DFT results

Within GGA-PBEsol, HfInN2 (No. 123) is found to have a mean atomic volume of 12.2 Å³/atom. Within GGA-PBEsol, Lu2C3N6 (C2/m) is found to have a total (electronic + ionic) dielectric constant of 11.3. Sc2PN (R-3m) was studied in MACE-MPA-0 (machine-learned potential), where its mean atomic volume equals 14.9 Å³/atom. Measurements on AlAs (zinc blende, F-43m) find a highest zone-centre phonon of 363 cm⁻¹ (Raman). SC16 AlAs was studied in PET-MAD-S 1.6+D3(BJ) (machine-learned potential) (remark: without LO-TO splitting), where its highest Γ-point phonon frequency equals 374 cm-1. Ga3InN4 (No. 38) was studied in GFN1-xTB (tight binding), where its mean atomic volume equals 13.9 Å³/atom. MgNY3 (No. 221) was studied in LDA, where its wavenumber of the lowest-lying optical phonon at the Brillouin zone centre (negative if imaginary) equals 120.6 cm-1. As measured, VP (P63/mmc) has a volume of 13.62 Å³/atom (diffraction). Within PET-MAD-S 1.6 (machine-learned potential), VP (Pnma) is found to have a mean atomic volume of 13.2 Å³/atom. α-Sn (uniaxial strain ε = -1% along [110]) was studied in r²SCAN, where its electronic DOS in a window of about ±0.2 eV centered on the Fermi energy equals 0.030 states/eV per atom, its strain energy per atom equals 0.720 meV per atom and its uniaxial stress σ (positive in tension) equals -0.656 GPa. Within r2SCAN+D3(BJ), FHOTh (No. 166) is found to have an electron effective mass of 6.01 m_e. Within GGA-PBEsol, Al3As5In2 (No. 119) (1 GPa) is found to have a mean atomic volume of 24.4 Å³/atom. FI2Y (No. 194) (ε_biax = -1.5% in the (11-20) plane) was studied in vdW-DF, where its mean atomic volume equals 29.3 Å³/atom. Sr2PbO4 (P21/m) was studied in r²SCAN, where its ρ equals 5.650 g cm⁻³, its average distance from each atom to its closest neighbor equals 2.170 Å, its lattice parameter along the a axis equals 6.309 Å, its unit-cell edge length b equals 6.313 Å, its c equals 6.937 Å and its angle β between the conventional lattice vectors a and c equals 108.2 deg. Within HSEsol+SOC, AsCuRh (No. 216) is found to have a calculated band-gap energy of 0.00 eV. CaCdPH (R-3m) was studied in B3PW91, where its calculated band-gap energy equals 2.21 eV. Ag2LaZn4 (No. 139) was studied in GGA-PBEsol, where its ρ(300 K) equals 18.8 μΩ-cm. NbPd2 (No. 139) was studied in HSEsol, where its wavenumber of the lowest-lying optical phonon at the Brillouin zone centre (negative if imaginary) equals 148.2 cm-1. C3GeSi5Sn3 (No. 8) (ε_biax = +3% in the (001) plane) was studied in LDA, where its strain energy per atom equals 23.48 meV per atom and its average in-plane stress (tensile positive) equals 6.643 GPa. C3Sc2Zr4 (No. 12) was studied in optPBE-vdW, where its mean atomic volume equals 17.4 Å³/atom. Ca3Sn2GeTe6 (P1) was studied in r²SCAN, where its formation energy per atom equals -1.03 eV per atom. CsRb2CeCl6 (R3) was studied in MACE-MPA-0 (machine-learned potential), where its mean atomic volume equals 41.2 Å³/atom. Experimentally, MgO4S (phase not stated) has a formation enthalpy of -305 kcal/mol (298 K). MgO4S (No. 31) was studied in GGA-PBEsol, where its formation energy per atom equals -2.05 eV per atom. HgS2Te2Zn3 (No. 8) was studied in WC, where its formation energy per atom equals -0.43 eV per atom. When In0.5Ga0.5N (alloy, wurtzite, P63mc) is measured, the band gap is 1.75 eV (film, 295 K, optical absorption). GaInN2 (No. 115) (ε_biax = +2% in the (100) plane) was studied in HSE, where its calculated band-gap energy equals 1.12 eV. gamma-AlTi (No. 123) (sheared by +2.4% between the [001] and [110] axes) was studied in PBEsol+DMFT, where its max. long-lived d moment (PM state) equals 0.309 μB, its max. d-shell μ_inst equals 1.662 μB and its quasiparticle mass enhancement factor m*/m_b equals 1.304. Ga3InPSb3 (No. 160) was studied in OFR2, where its mean atomic volume equals 27.4 Å³/atom. Experiment gives BiSb3Te6 (alloy, R-3m) a band gap of 0.17 eV (FTIR absorption edge). BiSb3Te6 (No. 160) was studied in r2SCAN+rVV10, where its calculated minimum vertical band gap equals 0.365 eV. AsLaO4 (No. 141) was studied in HSE06+BSE (remark: doubtful), where its binding energy of the lowest Q = 0 exciton equals 0.797 eV and its real part of the complex refractive index at 589 nm with excitonic effects equals 1.877. Pb5S4Te (No. 166) (ε_biax = -2% in the (11-20) plane) was studied in GGA-PBEsol, where its strain energy per atom equals 7.381 meV per atom and its average in-plane stress (tensile positive) equals -2.249 GPa. Within GGA-PBEsol, Au2Ba2Sn (No. 71) (ε_biax = +3% in the (100) plane) is found to have a calculated band-gap energy of 0.00 eV. AlAs2In2P (No. 156) was studied in GGA-PBEsol, where its electron effective mass equals 0.04 m_e. Within GGA-PBEsol, SSe2Y2 (No. 71) is found to have a formation energy per atom of -1.95 eV per atom. Within PBEsol+D3(BJ), As2S2Se (No. 160) is found to have a formation energy per atom of -0.32 eV per atom.